{"formula": "hydroxylated α-quartz SiO2(0001) (9.7 geminal silanols/nm²)", "case": "etch step (*O)2SiF2 + CF4(g) → (*O)SiF3 + *OCF3 (CF4 breaking the Si-O back bond), periodic slab with a lateral area of 1.44 nm²", "xc": "transition-state theory on RPBE//r²SCAN+rVV10", "remark": "r2SCAN+rVV10 missed its lab check on barriers; a lower path may exist", "log10 of the rate of passage through the TS in s⁻¹ per free site from the gas-phase reactant at 1 Torr and 25 °C": -89.3, "log10 of the rate of passage through the TS in s⁻¹ per free site from the gas-phase reactant at 1 Torr and 250 °C": -50.5, "log10 of the rate of passage through the TS in s⁻¹ per free site from the gas-phase reactant at 1 Torr and 600 °C": -29.7}
{"formula": "an extra Na atom in amorphous TiSi2O6", "case": "Fermi level at mid-gap", "xc": "r²SCAN", "remark": "not checked against measurements; a learned potential made the glass", "preferred charge state [e]": 1}
{"formula": "amorphous InGaZnO4 of low density (4.75 g/cm³)", "case": "O atom (neighbours Zn at 1.86 Å (which has 3 O), Ga at 1.93 Å (4 O), Ga at 1.98 Å (5 O); 3.73 Å from the defect) at an O vacancy (charge +2; the missing O was bonded to 2 In and 1 Zn; nearest metals In at 2.5 Å, Zn at 2.6 Å, In at 2.7 Å, Ga at 3.3 Å and Ga at 3.6 Å)", "xc": "r²SCAN", "remark": "not checked against measurements; a learned potential made the glass; the structure isn't a minimum in HSE06; includes a lasting rearrangement of the glass; without the cell's charged background, about 0.2 eV higher per unit of positive charge; with the core hole its sign may differ", "O 1s BE shift (initial state only) vs. mean O BE of the defect-free film [eV]": 0.57, "change in the atom's initial-state O 1s binding energy on introducing the defect [eV]": 0.50}
{"formula": "amorphous Ga-Zn-O with Ga:Zn = 5:1", "case": "Ga atom (bonded to 4 O; 3.54 Å from the defect) at an O vacancy (charge +2; the missing O was bonded to 3 Ga; nearest metals Ga at 2.3 Å, Ga at 2.3 Å, Ga at 2.6 Å, Ga at 2.8 Å and Ga at 3.5 Å)", "xc": "r²SCAN", "remark": "not checked against measurements; a learned potential made the glass; without the cell's charged background, about 0.2 eV higher per unit of positive charge; with the core hole its sign may differ", "Ga 1s BE shift (initial state only) vs. mean Ga BE of the defect-free film [eV]": -0.66, "change in the atom's initial-state Ga 1s binding energy on introducing the defect [eV]": -0.05}
{"formula": "Pca2_1 Hf0.5Zr0.5O2:(Gd,Sc) with 3.12% Gd and 3.12% Sc on the cation sublattice and 1.56% charge-compensating V_O on the O sublattice", "case": "stress-free boundary conditions, one quasirandom Hf15Zr15GdScO63 simulation cell, whole-cell polarization switching that swaps polar and spacer layers", "xc": "GGA-PBEsol", "remark": "not checked against measurements", "energy of the switched state referenced to the as-built state, dopants staying on the same sites [meV per formula unit]": 11.6, "spontaneous polarization Ps (half the switched charge along c) [μC cm⁻²]": 49.2}
{"formula": "the aqueous equilibrium [CeCl(H2O)7]³⁺ ⇌ [CeCl(OH)(H2O)6]²⁺ + H⁺", "xc": "PBE0-D3(BJ)/SMD//B3LYP-D4 with 12 explicit outer waters", "remark": "the same calculation in ωB97M-V/SMD missed its lab check; the method's mean absolute error on like measurements is 2.2 log units", "pK_a at 25 °C": -0.3}
{"formula": "Bi on Se's site in free-standing monolayer InSe", "xc": "r²SCAN+rVV10 + SOC", "remark": "such values missed their lab check", "transition level ε(1+/0) measured from the VBM [eV]": -0.06, "donor ionization energy (1+/0) [eV]": 2.11, "ε(+1/0) vs. vacuum [eV]": -6.30, "acceptor ionization energy (0/1-) [eV]": 0.95, "transition level ε(0/1-) measured down from the CBM [eV]": 1.10, "ε(0/-1) vs. vacuum [eV]": -5.29}
{"formula": "a-In–Ga–Zn–O with cation ratio In:Ga:Zn = 1:2:1", "case": "Ga atom (neighbours O at 1.85, 1.88, 1.89 and 1.92 Å; nearest metal Zn at 2.77 Å; 2.91 Å from the defect) at an O vacancy (charge +2; the missing O was bonded to 1 In and 2 Ga; nearest metals In at 1.8 Å, Ga at 2.1 Å, Ga at 2.9 Å, Zn at 3.2 Å and Ga at 3.3 Å)", "xc": "r²SCAN ΔSCF", "remark": "not checked against measurements; a learned potential made the glass; without the cell's charged background, about 0.2 eV higher per unit of positive charge", "gallium 2p core-level binding energy minus its mean value in the film without defects [eV]": 0.18}
{"formula": "water-induced Si–F scission in Si(OH)F2-F under aqueous conditions", "case": "3 additional explicit water molecules, pure water, associative mechanism", "xc": "ωB97M-V/SMD//B3LYP-D4", "remark": "this method missed its lab check; in ωB97M-V/SMD it lies below a neighboring minimum, so is no barrier from that side", "TS2 free energy referenced to the free reactants (H-transfer step, T = 25 °C) [kJ/mol]": 6.3}
{"formula": "fluorine-passivated β-Ga2O3(010) with 11.6 fluorine atoms per nm²", "case": "reaction Ga(py)* + pyridine(g) → Ga(py)2* (py = pyridine) at a top Ga atom (originally bonded to 3 F and 2 O), lateral cell area of 1.37 nm²", "xc": "rev-vdW-DF2//r²SCAN+rVV10", "remark": "not checked against measurements; a state may be metastable; crowded by its periodic images; the surface is metastable, as it has a lower form", "reaction energy of ligand uptake [eV]": -0.16}
{"formula": "excess Pb atom in non-crystalline Al2O3", "case": "charge state q = +3, electron chemical potential at midgap, average over the cells' most stable sites", "xc": "r²SCAN+rVV10 on r²SCAN geometries", "remark": "not checked against measurements; a learned potential made the glass; charge or spin leaves the guest in some cells; the glass settled further in some cells", "incorporation energy with respect to bulk Pb [eV]": 4.26, "incorporation energy relative to an isolated Pb atom [eV]": 1.16}
{"formula": "BaNiSn3", "sg": "I4mm", "case": "r2SCAN structure", "xc": "HSE06", "Sharvin conductance per unit area through the (001) plane [×10¹⁵ S/m²]": 0.291, "Sharvin conductance per unit area through the (100) plane [×10¹⁵ S/m²]": 0.409, "Sharvin conductance per unit area through the (110) plane [×10¹⁵ S/m²]": 0.403, "Sharvin conductance per unit area through the (101) plane [×10¹⁵ S/m²]": 0.404, "Sharvin conductance per unit area through the (111) plane [×10¹⁵ S/m²]": 0.402}
{"formula": "the reaction SiOC(CH3)(CHC(CH3)(O))* → acac* + Si* on Ru(10-15)", "case": "acac: acetylacetonate", "xc": "optB88-vdW//rev-vdW-DF2", "remark": "the same calculation in rev-vdW-DF2 missed its lab check", "forward barrier Ea,fwd, referenced to the adsorbed reactant [eV]": 0.59}
{"formula": "the gas-phase dissociative electron attachment e⁻ + ZnCl(NH2) → Zn(NH2)⁻ + Cl", "xc": "r²SCAN-D4//ωB97X-D3(BJ)", "remark": "not checked against measurements", "0 K thermochemical threshold energy [eV]": 3.43}
{"formula": "Cl abstraction from adsorbed SiClOC(CH3)(CHC(CH3)(O)), giving SiOC(CH3)(CHC(CH3)(O))* + Cl*, on Si-terminated CoSi2(111)", "xc": "harmonic transition-state theory on RPBE//rev-vdW-DF2", "lg(k_fwd/s⁻¹) at 200 °C": 0.5, "lg(k_fwd/s⁻¹) at 300 °C": 2.6, "lg(k_fwd/s⁻¹) at 400 °C": 4.1, "log10 of the reverse rate coefficient in s⁻¹ per surface site at 300 °C, for unit coverages of the reacting species": 0.1}
{"formula": "SrPt5", "sg": "P6/mmm", "case": "r2SCAN-relaxed structure", "xc": "HSE06 + Boltzmann transport with a constant mean free path", "remark": "the same calculation in r2SCAN missed its lab check; the mean Hall coefficient's sign depends on the scattering that is assumed", "initial slope dρ_H/dB of the ordinary Hall resistivity for B ∥ a at 295 K (negative if electron-like) [×10⁻¹⁰ m³/C]": -2.58, "RH (ordinary, B → 0, B ∥ c, T = 295 K, negative if electron-like) [×10⁻¹⁰ m³/C]": -0.279, "295 K ordinary Hall coeff. (low field, avg. over directions, − for electrons, + for holes) [×10⁻¹⁰ m³/C]": -1.81}
{"formula": "the gas-phase dissociative ionization e⁻ + Si(O)HBr → SiHBr⁺ + O + 2 e⁻", "xc": "PBE0-D3(BJ)//ωB97X-D3(BJ)", "remark": "not checked against measurements", "0 K thermochemical threshold energy [eV]": 14.74}
{"formula": "YNiSi3", "sg": "Cmmm", "case": "axes a < c < b", "xc": "r²SCAN", "a-axis lattice constant [Å]": 3.924, "lattice constant b [Å]": 20.934, "lattice constant c [Å]": 3.957, "experiment": "a = 3.93, b = 21.021, c = 3.96 Å (single crystal, single-crystal X-ray diffraction, on the paper's own axes)"}
{"formula": "the gas-phase dissociative electron attachment e⁻ + SiH3(SH) → SiH3 + SH⁻", "xc": "CCSD(T)//ωB97X-D3(BJ)", "remark": "not checked against measurements", "0 K thermochemical threshold energy [eV]": 1.44}
{"formula": "gas-phase electron–CHClBr2 collision process yielding the CClBr2⁺ fragment ion, a neutral H atom and 2 free electrons", "xc": "B2GP-PLYP-D3(BJ)//ωB97X-D3(BJ)", "remark": "this method's mean absolute error is over its lab check's limit", "0 K thermochemical threshold energy [eV]": 11.69}
{"formula": "Ru on S's site in free-standing monolayer 2H-MoS2", "xc": "HSE06", "remark": "a charge is only barely stable", "most stable charge state for EF at midgap [e]": 0.00, "q_max (stable charge states) [e]": 1, "minimum stable charge state [e]": -1}
{"formula": "rutile phase of TiO2", "case": "(110) film at +0.5% biaxial strain, space group Ima2", "xc": "GGA-PBEsol", "remark": "not checked against measurements", "lowest Γ-point optical phonon frequency (24-atom cell, no LO-TO splitting) [1/cm]": 18, "highest long-wavelength optical phonon frequency (24-atom cell, no longitudinal-transverse splitting) [1/cm]": 790}
{"formula": "gaseous TaCl3(OH)2", "xc": "PBE0-D3(BJ)", "r_min(Ta–Cl), centre to ligand [Å]": 2.282, "longest Ta–Cl distance from central atom to ligand [Å]": 2.375, "Ta-O bond distance, center to ligand [Å]": 1.871, "intrinsic atomic orbital (IAO) charge of the central Ta atom [e]": 1.61, "q(Ta) of the central atom from Bader analysis [e]": 2.83}
{"formula": "adsorbed Rh3 cluster on the basal plane of monolayer 1T-PtSe2", "case": "lowest-energy structure found, unreacted with the surface", "xc": "r²SCAN+rVV10", "remark": "this method missed its lab check; rests on an intact structure that is metastable against reacting with the surface; the flat form isn't level", "energy released per atom when isolated adatoms aggregate into the cluster (positive if exothermic) [eV]": 0.46, "adatom detachment energy (one atom, final state an isolated adatom) [eV]": 0.91, "excess energy per atom relative to the bulk metal [eV]": 2.39, "binding energy per atom relative to free atoms (positive = bound) [eV]": 3.40}